Compound & Space group & Case & Theory & Remark & Result & measured \\
\hline
Cs2FeCdC6N6 & Fm-3m & - & RPBE & - & theoretical max. energy gap near EF 4.122 eV; theoretical highest occupied to lowest unoccupied eigenvalue gap 4.122 eV & - \\
orthorhombic PtSi(0 1 0) surface & - & t_film = 7.2 Å & DFT-PBEsol & - & surface energy 1.71 J/m2 & - \\
TiCo2Al(1 1 0) surface & P4/mmm, no. 123 & t_film = 4.1 Å & vdW-DF-cx & - & E_vac − EF 4.30 eV & - \\
ordered Sn0.2Si0.3Ge0.5 & Cm, no. 8 & indium replacing tin (site 2 of 2), site fraction 1/6 & MACE-MPA-0 (machine-learned potential) & - & energy of substitution 0.22 eV & - \\
NbSiAs & P4/nmm, no. 129 & tantalum replacing niobium, site fraction 1/8 & PET-OMat-S (machine-learned potential) & - & energy of substitution 0.28 eV & - \\
ordered Hf0.5Ti0.5O2(1 0 0) surface & C2/m, no. 12 & t_film = 5.0 Å & DFT-PBEsol & - & theoretical direct gap Eg,dir 2.886 eV & - \\
ordered Ga0.5Al0.5As0.25Sb0.75 & Pm, no. 6 & - & DFT-r2SCAN & - & V/N 27.4 Å^3/atom & - \\
ordered Sb2Se1.5Te1.5 & C2/m, no. 12 & - & PET-OMAD-S (machine-learned potential) & - & V/N 29.3 Å^3/atom & - \\
ordered Zr0.5Ti0.5Si(0 1 0) surface & Pmc2_1, no. 26 & t_film = 5.2 Å & DFT-PBEsol & - & near-Fermi-level density of states (DOS, window half-width ≈ 0.2 eV) 1.245 states/eV per atom & - \\
TiTaRu2(1 1 0) surface & Fm-3m, no. 225 & t_film = 8.8 Å & DFT-PBEsol & - & surface energy 2.46 J/m2 & - \\
PdNiGeSi(0 1 0) surface & P2_1/m, no. 11 & t_film = 3.4 Å & DFT-PBEsol & - & surface energy 1.36 J/m2 & - \\
ordered Ta0.5Nb0.5C(1 0 0) surface & C2/m, no. 12 & t_film = 6.3 Å & DFT-PBE & - & average nearest-neighbor distance 2.134 angstrom; slab thickness between the outermost nuclei 4.754 angstrom; minimum nearest-neighbour distance 2.084 angstrom & - \\
Te & - & slab model of the (100) surface, thickness ~11 Å, S replacing the outermost Te atoms & DFT-PBEsol & doubtful & E_vac − EF 5.67 eV & - \\
ordered Ge0.25Si1.75C & P3m1, no. 156 & neutral antisite germanium on the silicon sublattice (site 3 of 7), 36-atom supercell, elemental reference states & rev-vdW-DF2 & doubtful & ΔEf 1.16 eV & - \\
Li2AgAl & F-43m, no. 216 & neutral lithium vacancy (next to 4 Ag and 4 Li), 32-atom host supercell & DFT-PBEsol & - & near-Fermi-level density of states (DOS, window half-width ≈ 0.4 eV) 0.331 states/eV per atom & - \\
BiTeI & P3m1, no. 156 & neutral hydrogen interstitial, 27-atom host supercell & mBJ & - & theoretical max. energy gap near EF 0.739 eV; theoretical highest occupied to lowest unoccupied eigenvalue gap 0.000 eV & undoped BiTeI (trigonal polar layered, P3m1): band gap 0.36 eV (optical spectroscopy) \\